Computed values

ScB7N8 [Imm2] was studied in optB88-vdW (remark: doubtful: it includes the strain energy of another functional's geometry), where its ΔH_f equals -0.86 eV/atom.
Co1 Ru1 Si6 Ti1 [I4mm, No. 107] was studied in PET-OMat-S (machine-learned potential), where its compression modulus equals 144 GPa.
Within r2SCAN+rVV10, Al1 As2 In2 N1 [P3m1, No. 156] (at a pressure of 4.5 GPa) is found to have a calculated energy band gap of 0.00 eV.
Within DFT-PBEsol, Br4 Na2 Zn1 [Pnma, No. 62] (-1.6% equibiaxial strain in (001)) is found to have a lattice parameter a of 14.19 angstrom, a length of lattice vector b of 8.389 angstrom, a unit cell dimension c of 6.782 angstrom, a density ρ of 3.545 g/cm³, a mean NN distance of 2.545 angstrom and a min. Na–1NN distance of 2.892 angstrom. Experiment gives Br4 Na2 Zn1 (Pnma) a = 14.463, b = 8.53, c = 6.766 Å (diffraction, on the paper's own axes).
Within AM05, wurtzite InN [P63mc] (-1% uniaxial strain along [0001]) is found to have an elastic strain energy of 0.882 meV atom⁻¹ and an applied uniaxial stress (σ > 0 for tension) of -1.703 GPa.
Ag2 Cu7 Ni1 Pt2 [Pmmm, No. 47] was studied in SevenNet-0 (machine-learned potential), where its polycrystalline shear modulus in the Voigt-Reuss-Hill approximation equals 41.27 GPa, its E_VRH equals 113.1 GPa, its Poisson's ratio (Voigt–Reuss–Hill average) equals 0.370, its polycrystalline longitudinal elastic wave velocity v_l equals 4.166 km/s, its transverse acoustic velocity v_T in polycrystalline form equals 1.893 km/s and its Debye temperature from elastic wave velocities equals 268.0 K.
filled skutterudite CeRu4P12 (at a pressure of 8 GPa) was studied in DFT-r2SCAN, where its volume equals 14.8 Å3/atom.
Within DFT-PBE, Nb6BiSb [Pm-3] (-0.5% biaxial strain in the (001) plane) (remark: doubtful) is found to have a mean density of states in a window of roughly ±0.2 eV centred on E_F of 0.445 states/eV per atom.
Within DFT-PBEsol, Hf1 Ir1 P1 Zr1 [Pm, No. 6] (keeping the HfZrCoP lattice) is found to have a mean density of states in a window of roughly ±0.2 eV centred on E_F of 0.648 states/eV per atom.
Within DFT-PBE, Co3Mn [Pm-3m] (+0.5% biaxial strain in the (001) plane) (remark: doubtful) is found to have a mean density of states in a window of roughly ±0.2 eV centred on E_F of 2.066 states/eV per atom, an average Fermi velocity of 2.056 10⁵ m/s, an elastic strain energy of 0.719 meV atom⁻¹ and an average of the two in-plane principal stresses (tension taken as positive) of 2.052 GPa.
Within GFN1-xTB (tight binding), wurtzite boron nitride (+1% strain applied along the [1-100] axis) is found to have a volume of 6.0 Å3/atom. Measurements on unstrained BN (F-43m) find a volume of 5.91 Å³/atom (diffraction).
Y2InGaO6 [P-6m2] (+1.2% shear strain between [11-20] and [0001]) was studied in DFT-PBE, where its mean NN distance equals 2.083 angstrom, its min. O–1NN distance equals 1.882 angstrom and its maximum first-shell O–neighbour separation r_max equals 2.326 angstrom.